BaSm2NiO5 (Immm): calculated and measured properties

### Volume
| source | value | notes |
|---|---|---|
| r2SCAN+U | 14.39 Å³/atom | calculated |
| DFT-r2SCAN | 14.34 Å³/atom | calculated |
| measured | 14.36 Å³/atom | diffraction |